Computed values

orthorhombic ZrHfGe2Se8 (No. 21)
functional: PBEsol
remark: doubtful: the gap is so narrow that the bands may be crossed or inverted
calculated direct gap E_g,dir: 0.211 eV

trigonal Cd3BeS2Se2 (No. 156), ε_biax = +1% in the (11-20) plane
functional: LDA
calculated direct gap E_g,dir: 0.592 eV

trigonal ordered Mg0.5Zn0.5Se (No. 156)
functional: PBEsol0
calculated direct gap E_g,dir: 3.161 eV

Al3GaP4 (P-43m)
functional: HSE06@PBE
calculated direct gap E_g,dir: 2.358 eV

cubic ordered Mg0.75Zn0.25O (No. 221), at p = 5 GPa
functional: GW (G0W0 from PBE)
calculated direct gap E_g,dir: 5.830 eV

trigonal ordered Cd0.25Zn0.75S (No. 156), shear strain of +6.75% between the [0001] and [11-20] directions
functional: GLLB-SC
calculated direct gap E_g,dir: 2.722 eV
experiment: Cd0.25Zn0.75S (alloy, P63mc): band gap 3.2 eV (film, optical absorption)

trigonal ordered MoS1.5Se0.5 (No. 156), shear strain of +1.2% between the [11-20] and [0001] directions
functional: HSE06@PBE
calculated direct gap E_g,dir: 1.964 eV

monoclinic Al2Ga4SbPAs4 (No. 5), ε_biax = +1% in the (001) plane
functional: HSE06@PBE
calculated direct gap E_g,dir: 1.229 eV

trigonal Ba3Ga3Si2NbO14 (No. 150)
functional: PBE
calculated direct gap E_g,dir: 3.728 eV

cubic cesium tin bromide, -2% uniaxial strain parallel to [110]
functional: HSE06@PBE
calculated direct gap E_g,dir: 1.178 eV

hexagonal phosphorus tribromide (No. 173)
functional: GW (G0W0 from PBE)
calculated direct gap E_g,dir: 5.006 eV

trigonal titanium orthosilicate (No. 164)
functional: GW (G0W0 from PBE)
calculated direct gap E_g,dir: 5.803 eV

alpha-SnO (P4/nmm), +3.6% biaxial strain in the (001) plane, other dimensions held
functional: PBE+D3(BJ)
calculated direct gap E_g,dir: 1.938 eV
experiment: unstrained SnO (P4/nmm): smallest direct gap 2.27 eV

AsSbSe3, nanosheet
functional: HSE06
calculated direct gap E_g,dir: 1.308 eV

rhombohedral InBPAs (No. 160)
functional: PBE
remark: doubtful: the gap is so narrow that the bands may be crossed or inverted
calculated direct gap E_g,dir: 0.144 eV

cubic perovskite barium zirconate
functional: GW (G0W0 from LDA)
calculated direct gap E_g,dir: 5.052 eV
experiment: smallest direct gap 4.89 eV (cubic perovskite, UV-visible transmittance)

monoclinic copper indium aluminum oxide Cu2InAlO4 (No. 10), ε_biax = -0.8% in the (001) plane
functional: LDA
calculated direct gap E_g,dir: 1.009 eV

GeBi2Te4, nanosheet
functional: LDA (VWN)
calculated direct gap E_g,dir: 0.669 eV

Y3AlN4 (P-43m)
functional: SCAN
calculated direct gap E_g,dir: 1.042 eV

monoclinic lead tellurite (No. 11), -2% uniaxial strain parallel to [010]
functional: PBEsol
calculated direct gap E_g,dir: 2.192 eV

tetragonal hafnia (No. 137), ε_biax = +0.8% in the (001) plane
functional: PBEsol
calculated direct gap E_g,dir: 4.540 eV
experiment: unstrained HfO2 (phase not stated): smallest direct gap 5.9 eV

NaBO2 (P21/c)
functional: HSE06
calculated direct gap E_g,dir: 6.107 eV

monoclinic scandium gallium aluminum nitride Sc2GaAl3N6 (No. 8)
functional: PBEsol
calculated direct gap E_g,dir: 3.154 eV

HfSSe, nanosheet
functional: HSE06@PBE
calculated direct gap E_g,dir: 1.588 eV

monoclinic SnGe2Si3N8 (No. 6)
functional: HSE06@PBE
calculated direct gap E_g,dir: 3.807 eV

Al3PAs2 (Imm2)
functional: PBE0@PBE
calculated direct gap E_g,dir: 2.909 eV

rhombohedral antimony sulfide (No. 166), ε_biax = +2.4% in the (0001) plane, all other strains zero
functional: HSE06
calculated direct gap E_g,dir: 0.661 eV
experiment: unstrained Sb2S3 (Pnma): smallest direct gap 1.72 eV (single crystal, optical absorption)

zincblende zinc sulphide (No. 216)
functional: GW (G0W0 from PBE)
calculated direct gap E_g,dir: 3.322 eV
experiment: band gap 3.6 eV (sphalerite)

tetragonal AuBaTeF (No. 129)
functional: PBE0
calculated direct gap E_g,dir: 2.183 eV

SrFBr (P63/mmc)
functional: HSE06
calculated direct gap E_g,dir: 6.311 eV

hexagonal boron nitride, ε_biax = +1.5% in the (0001) plane
functional: LDA (VWN)
calculated direct gap E_g,dir: 3.283 eV
experiment: BN (hexagonal layered, P63/mmc): smallest direct gap 6.36 eV (film, 300 K, photocurrent excitation spectroscopy)

Li3Cl2F (I4/mmm)
functional: revPBE
calculated direct gap E_g,dir: 6.604 eV